NiS (space group R-3m, #166) / HSE06 / calculated electronic band gap 0.00 eV [measured: NiS (hexagonal NiAs-type, low-temperature phase, P63/mmc): band gap = 0.15 eV (single crystal, optical reflectivity)]
ZnGeO3 (space group Amm2, #38) / DD-r2SCANH / calculated electronic band gap 5.22 eV
HgMgO2 (space group R-3m, #166), at a pressure of 8 GPa / HSE06 / calculated electronic band gap 3.01 eV
SrLiAs (space group P4/nmm, #129) / HISS+SOC / calculated electronic band gap 1.65 eV